[r²SCAN] calcite-type AlBO3 (R-3c, No. 167), temperature: 300: lattice thermal conductivity along [001] at 300 K obtained by solving the BTE with r2SCAN force constants = 42.55 W/mK
[r2SCAN+U] Cs6Ni5O9(O2) (P-1) (remark: the magnetic order is undecided): net magnetic moment μ = 0.18 μ_B/atom
[r2SCAN+rVV10] PbTb5Te5 (C2/m, No. 12): cell volume per atom = 31.9 Å³ per atom
[HSE06+D3] PbBi2Te4 (R-3m, No. 166): theoretical band gap = 0.77 eV [observed: band gap = 0.23 eV (an indirect gap, at 17 K, by angle-resolved photoemission, on a single crystal)]
[r2SCAN+U] MgTi(BO3)2(01-12) (R-3, No. 148): surface energy per unit area = 0.83 J m-2
[r²SCAN] GaAl4As5 (I-4), (210) surface: E_vac − E_VBM = 5.53 eV
[an independent-particle absorption spectrum (r2SCAN, shifted to HSE06's gap)] Ge7Se8 (Amm2): theoretical offset of the absorption edge above Eg = 0.35 eV, Δn at 589 nm = 1.380, index of refraction n for 589 nm light = 2.82
[r²SCAN] Ba2ZnN2 (I4/mmm): BTE-calculated LTC along the a axis at 300 K using r2SCAN = 2.65 W/mK, lattice thermal conductivity along the b axis at 300 K (BTE, r2SCAN) = 2.65 W/mK, lattice thermal conductivity along [001] at 300 K obtained by solving the BTE with r2SCAN force constants = 3.27 W/mK, phonon mean free path at 50% cumulative lattice thermal conductivity at 300 K (BTE, r2SCAN) = 8.0 nm, κL (avg., isotopically pure, 300 K, r2SCAN-BTE) = 2.88 W/mK, fractional four-phonon contribution to the inverse lifetime of heat-carrying phonons at 300 K from Boltzmann transport theory at the r2SCAN level = 14.8 %